Simulation summary

Crystal & Symmetry & Case & Functional & Remark & Result & observed \\
\hline
Sn4CdTe5 & I4 & - & MS0 & - & density of states within about 0.2 eV of the Fermi energy 0.123 states/eV per atom & - \\
NbPt$_3$ & I4/mmm & (001) in-plane biaxial strain of -1.2% & CHGNet 0.3.0 (machine-learned potential) & - & atomic volume 16.0 Å³/atom & unstrained NbPt3 (P21/m): volume 15.35 Å³/atom (diffraction) \\
Co$_3$Cu$_3$Sn$_2$ & Pmmm & under uniaxial strain of -1% in the [010] direction & DFT-PBEsol & - & magnetization M 0.11 μB per atom & - \\
C$_8$H$_6$N$_2$O$_2$S$_4$ & P$\bar{1}$ & at a pressure of 6 GPa & rVV10 & - & m$_e$* 0.43 m_e & - \\
Pt$_3$Ir$_2$CuAl$_6$ & Cmmm & - & PET-OMat-S (machine-learned potential) & - & VRH shear modulus G 59.58 GPa; Young's modulus E in the Hill approximation 161.1 GPa; VRH Poisson's ratio 0.352; polycrystalline longitudinal sound velocity 4.729 km s⁻¹; S-wave velocity of the polycrystalline material 2.260 km s⁻¹; Debye temperature Θ$_D$ from the average sound velocity 312.6 K & - \\
C4H3N3 & Pc & +4.5% uniaxial strain along [001] & r2SCAN+D3(BJ) & doubtful & m$_h$* (harmonic average over directions) 4.982 m_e & - \\
MnFe3 & Pmma & +3% uniaxial strain along [100] & DFT-HSE06 & - & calculated band gap 0.00 eV & - \\
Co$_3$Si$_2$ & R$\bar{3}$m & using the Co$_3$Ge$_2$ cell parameters & v2-sregTM & - & magnetization M 0.29 μB per atom & - \\
In4Al2N3As3 & P3m1 & on the lattice of In4Ga2N3As3 & DFT-r2SCAN & - & mean nearest-neighbour distance 2.268 angstrom; average nearest-neighbor distance at the 4-coordinate Al site 2.342 angstrom & - \\
Sr$_3$MgFe$_2$O$_9$ & P$\bar{3}$m1 & (0001) in-plane biaxial strain of -1.5% & PBEsol+U & - & magnetization M 0.00 μB per atom & - \\
Ti$_2$NiF$_9$ & P$\bar{3}$m1 & - & DFT-PBEsol & - & VRH shear modulus G 16.49 GPa; Young's modulus E in the Hill approximation 46.55 GPa; C$_{11}$ 117.1 GPa; C$_{12}$ 71.55 GPa; C$_{13}$ 73.97 GPa; C$_{33}$ 112.3 GPa & - \\
RbCdCl$_2$Br & P4/mmm & uniaxial [001] strain of +2%, laterally clamped & DFT (LDA) & - & m$_e$* 0.19 m_e & - \\